Computed values

PBEsol gives a (001) slab of orthorhombic lithium peroxide (LiO) in Pnma (15.4 Å thin film) a valence band maximum below the vacuum level of 3.89 eV.
BEEF-vdW predicts that the neutral Fe$_{Nb}$ defect in tetragonal Fe2 Nb1 Pd1 in P4/mmm (32-atom cell, μ$_{i}$ = μ$_{i}$(pure element)) (remark: doubtful: it includes the strain energy of another functional's geometry) has a defect formation energy of 0.68 eV.
HSE06 gives rhombohedral Ga1 La4 Zn3 (11$\bar{2}$0) in R$\bar{3}$m (10.4 Å thin film) a density of states within about 0.2 eV of the Fermi energy of 0.681 states/eV per atom.
HSEsol gives MgIr3 in I4/mmm a density of states within about 0.4 eV of the Fermi energy of 0.504 states/eV per atom.
r²SCAN+SOC predicts that Na substituting for Ca (11-fold site) in Ca2Pd3Sn2 in R3m (25% Na) has a density of states within about 0.4 eV of the Fermi energy of 0.461 states/eV per atom.
PBEsol gives the P$_{S}$ defect (next to 3 In and 1 Mg) in rhombohedral In4 Mg1 Mn1 S8 in R3m (on 1 of 16 sublattice sites) (remark: not the ground state) a substitution energy of 1.79 eV.
r²SCAN50 predicts that the neutral H$_{i}$ defect in tetragonal Cd1 S1 Se2 Zn2 in I$\bar{4}$m2 (30-atom supercell) has a computed energy of the lowest unoccupied state relative to the highest occupied state of 3.068 eV, a total spin magnetic moment of the cell of 1 μB and a maximum local spin moment of 0.171 μB.
r²SCAN+SOC predicts that Bi substituting for Pb in Pb2TiNbO6 in Fm-3m (1 in 8) has a substitution energy of 1.46 eV.
WC predicts that orthorhombic As3 Ga4 Sb1 in Amm2 (remark: doubtful: it includes the strain energy of another functional's geometry) has a mixing energy relative to GaAs and GaSb in the P42/mnm structure of 19.72 meV atom⁻¹.
rMS-RPBEl gives trigonal Cs1 H1 Na1 P1 (11$\bar{2}$0) in P3m1 (20.3 Å thin film) (remark: doubtful: it includes the strain energy of another functional's geometry) a surface energy γ of 0.25 J/m2.
HISS gives trigonal F6 Sr1 Zn2 (11$\bar{2}$0) in P$\bar{3}$1m (10.6 Å thin film) a computed E$_{g}$ (direct) of 7.750 eV.
HSE06 predicts that the neutral In$_{P}$ defect (site 1 of 2) in orthorhombic As1 Ga2 In2 P3 in Amm2 (32-atom cell, μ$_{i}$ = μ$_{i}$(pure element)) (remark: doubtful: it includes the strain energy of another functional's geometry) has a defect formation energy of 2.93 eV.
HSE06 predicts that the (100) surface of InGa3Al2N6 in C2 (14.4 Å film) has a CBM depth below vacuum of 3.66 eV.
HSE06 gives Y4ZnSe3 in I4/mmm a density of states within about 0.4 eV of the Fermi energy of 0.369 states/eV per atom.
HSE06 gives hexagonal Co1 Fe1 Si1 (10$\bar{1}$0) in P$\bar{6}$2m (10.1 Å thin film) (remark: doubtful: the run may have ended in a false, metastable or unconverged electronic or spin state) a density of states within about 0.2 eV of the Fermi energy of 0.216 states/eV per atom, a spin polarization P close to the Fermi level of 40.43 % and a maximum local spin moment of 2.947 μB.
In the lab, Co (fcc, Fm-3m) shows a work function of 5 eV. LDA predicts that the (111) surface of Co in Fm-3m (8.0 Å film) has a WF of 5.39 eV.
r²SCAN predicts that the (10-11) surface of Co4Pd in R-3m (8.8 Å film) has a magnetic moment per atom of 1.60 Bohr magnetons per atom.
r²SCAN predicts that the neutral Pt$_{V}$ defect (site 2 of 2) in hexagonal Ir3 Pt3 V2 in P$\bar{6}$m2 (24-atom supercell) has a density of states within about 0.4 eV of the Fermi energy of 0.905 states/eV per atom.
Experimentally, Zn2PN3 (Cmc21) has a band gap of 3.7 eV (powder, diffuse reflectance). AM05 gives wurtzite-derived Zn$_{2}$PN$_{3}$ a computed largest E$_{g}$ near the Fermi energy of 2.915 eV and a computed energy of the lowest unoccupied state relative to the highest occupied state of 2.915 eV.
r²SCAN gives tetragonal Ag1 Gd2 Zn1 in P4/mmm a density of states within about 0.2 eV of the Fermi energy of 0.695 states/eV per atom, a Fermi-surface average of v$_{F}$ of 3.688 10⁵ m/s, a spin polarization P close to the Fermi level of 16.73 % and a maximum local spin moment of 6.948 μB.
Experiment gives Na3TeH (Pm-3m) a = 4.763 Å (cubic antiperovskite, 300 K, synchrotron powder XRD). r²SCAN predicts that antiperovskite Na$_{3}$TeH has a unit cell dimension a of 4.722 Å.
HSE06 predicts that Cs2Br2Cl3F in P3m1 has a mass per unit volume of 2.481 g/cm3, an avg. NN distance r$_{NN}$ of 2.508 Å, a unit cell dimension a of 5.421 Å, a lattice constant c of 14.49 Å, an average nearest-neighbor distance for fluorine atoms of 1.997 Å and an average nearest-neighbor distance for chlorine atoms of 2.370 Å.
LDA predicts that rhombohedral Cd3 Se1 Te4 Zn2 (11$\bar{2}$0) in R3m (4.4 Å thin film) (remark: doubtful: it includes the strain energy of another functional's geometry) has a surface energy γ of 0.31 J/m2.
BEEF-vdW gives monoclinic Cd15 Mg6 Sb2 Te19 in Cm (short dopant–dopant distance) (remark: doubtful: it includes the strain energy of another functional's geometry) a pair interaction energy (negative = attractive) of -0.329 eV.
vdW-DF2 gives the Cr$_{V}$ defect in trigonal C1 Nb1 Sn1 V1 in P$\bar{3}$m1 (on 1 of 8 sublattice sites) (remark: doubtful: it includes the strain energy of another functional's geometry) a substitution energy of 0.68 eV.
When Cu2GeS3 (Cc) is measured, the band gap is 1.59 eV (exciton photoluminescence). HISS gives orthorhombic copper germanium sulfide (Cu$_{2}$GeS$_{3}$) in Cmc2$_{1}$ a computed E$_{g}$ (direct) of 2.168 eV and a m$_{h}$* (harmonic average over directions) of 0.487 m_0.
SevenNet-l3i5 (machine-learned potential) gives the neutral C$_{i}$ defect in tetragonal In1 Nb1 Pt6 in P4/mmm (32-atom cell, μ$_{i}$ = μ$_{i}$(pure element)) a defect formation energy of 3.00 eV.
PBEsol predicts that the Br$_{Se}$ defect in tetragonal Al1 Cu1 Se4 Sn1 in I$\bar{4}$ (on 1 of 20 sublattice sites) has a computed energy of the lowest unoccupied state relative to the highest occupied state of 0.000 eV.
WC predicts that KAgF3 in Pm-3m (remark: doubtful: it includes the strain energy of another functional's geometry) has an enthalpy of formation of -1.85 eV/atom.
MACE-MPA-0+D3(BJ) (machine-learned potential) predicts that monoclinic Cu2 Hf1 Se3 in P2$_{1}$/m has an average volume per atom of 20.5 Å³ per atom.
HSE06 predicts that Al2Ga3N3As2 in C2 has an enthalpy of formation of -0.53 eV/atom.
PBEsol gives the (110) surface of Sc6N5 in C2/m (4.5 Å film) a WF of 2.88 eV.